Task: estimate the HSE06 result for MnZnF4 (Pnc2) (remark: not the ground state).
Answer: lattice parameter a 5.283 Å, unit-cell edge length b 4.844 Å and lattice parameter c 5.778 Å

Q: What does r2SCAN give for W replacing Ti (W(Ti)) in TiIrSi (P31m, No. 157) (1-in-9 replacement)?
A: The lattice parameter a is 6.393 Å, the lattice parameter c is 3.626 Å, the ⟨d_NN⟩ (dopant site, 15-fold coordination) is 2.935 Å and the relative change in volume per atom is -0.659 %.

Q: What does r2SCAN give for Si replacing Ge (Si(Ge)) in Ni9Ge2As (P4/mmm, No. 123) (1-in-8 replacement)?
A: The lattice parameter a is 3.531 Å, the lattice parameter c is 10.60 Å, the ⟨d_NN⟩ (dopant site, 12-fold coordination) is 2.467 Å and the relative change in volume per atom is -0.465 %.

Task: estimate the r2SCAN result for Si replacing Ge (Si(Ge)) (4-fold site) in La2Au4GaGe3 (C222, No. 21) (1-in-9 replacement).
Answer: lattice parameter a 6.269 Å, unit-cell edge length b 6.282 Å, lattice parameter c 10.58 Å, ⟨d_NN⟩ (dopant site, 4-fold coordination) 2.517 Å and relative change in volume per atom -0.548 %

In experiments on Rb2TeI6 (P4/mnc), a = 8.136, c = 11.81 Å.
Task: estimate the HSE06 result for vacancy-ordered double perovskite rubidium hexaiodotellurate (P4/mnc, No. 128).
Answer: lattice parameter a 8.197 Å and lattice parameter c 12.32 Å

Q: What does HSE06 give for SrCaSn2Te4 (P2/m)?
A: The lattice parameter a is 7.917 Å, the unit-cell edge length b is 4.569 Å, the lattice parameter c is 7.975 Å, the density is 5.339 g/cm^3, the average nearest-neighbor distance ⟨d_NN⟩ is 3.213 Å and the mean nearest-neighbour (NN) distance of tin for a coordination number of 6 is 3.216 Å.

Task: estimate the r2SCAN result for Ge replacing Ga (Ge(Ga)) in Ti3Pt2Ga (P4/mmm, No. 123) (1-in-4 replacement).
Answer: lattice parameter a 2.807 Å, lattice parameter c 11.65 Å, ⟨d_NN⟩ (dopant site, 12-fold coordination) 2.796 Å and relative change in volume per atom -0.097 %

Task: estimate the HSE06 result for Rb2N3I (P4/mbm, No. 127).
Answer: lattice parameter a 6.343 Å, lattice parameter c 8.174 Å, density 3.432 g/cm^3, average nearest-neighbor distance ⟨d_NN⟩ 2.273 Å and closest atom–atom distance 1.169 Å

Q: What does PBEsol give for Bi replacing Sn (Bi(Sn)) (site 2 of 2) in ordered Sn0.25Si0.25Ge0.5 (R3m, No. 160) (1-in-8 replacement)?
A: The lattice parameter a is 4.137 Å, the lattice parameter c is 40.65 Å, the ⟨d_NN⟩ (dopant site, 4-fold coordination) is 2.759 Å and the relative change in volume per atom is 1.038 %.

Q: What does r²SCAN+D3(BJ) give for Re substituting for Mo (site 2 of 2) in WTiMo2S8 (Pmm2) (1 in 4)?
A: The lattice parameter a is 3.185 Å, the unit-cell edge length b is 12.19 Å, the lattice parameter c is 5.564 Å, the ⟨d_NN⟩ (dopant site, 6-fold coordination) is 2.375 Å and the relative change in volume per atom is -0.424 %.

Q: What does r2SCAN give for Ta replacing Sc (Ta(Sc)) in ScVFe4 (F-43m, No. 216) (1-in-4 replacement) (remark: doubtful)?
A: The lattice parameter a is 6.876 Å, the ⟨d_NN⟩ (dopant site, 16-fold coordination) is 2.869 Å and the relative change in volume per atom is -1.487 %.

Q: What does PBEsol give for a (10-10)-oriented slab of Rb2AgRhCl6 (with a thickness of about 12 Å, orientation given in the ordered crystal's own axes)?
A: The lattice parameter a is 6.596 Å, the unit-cell edge length b is 6.919 Å, the average nearest-neighbor distance ⟨d_NN⟩ is 2.559 Å and the thickness t measured between outermost atomic centres is 9.774 Å.

Task: estimate the r2SCAN result for Si replacing Al (Si(Al)) in HfNb2Al2 (P4/mbm, No. 127) (1-in-12 replacement).
Answer: lattice parameter a 7.169 Å, lattice parameter c 3.444 Å, ⟨d_NN⟩ (dopant site, 9-fold coordination) 2.680 Å and relative change in volume per atom -0.779 %

Q: What does r2SCAN give for Co replacing Si (Co(Si)) in Ir3Si (I4/mcm, No. 140) (1-in-8 replacement)?
A: The lattice parameter a is 5.236 Å, the lattice parameter c is 8.007 Å, the ⟨d_NN⟩ (dopant site, 8-fold coordination) is 2.546 Å and the relative change in volume per atom is 0.060 %.

Task: estimate the r2SCAN result for Mo replacing Zr (Mo(Zr)) in Al4Zr2C5 (C2/m, No. 12) (1-in-6 replacement).
Answer: lattice parameter a 5.752 Å, unit-cell edge length b 3.321 Å, lattice parameter c 13.77 Å, ⟨d_NN⟩ (dopant site, 6-fold coordination) 2.312 Å and relative change in volume per atom -1.487 %

Task: estimate the PBEsol result for Ni replacing Ga (Ni(Ga)) in Heusler Co2MnGa (Fm-3m, No. 225) (25% Ni doping).
Answer: lattice parameter a 5.619 Å, ⟨d_NN⟩ (dopant site, 8-fold coordination) 2.402 Å and relative change in volume per atom -0.744 %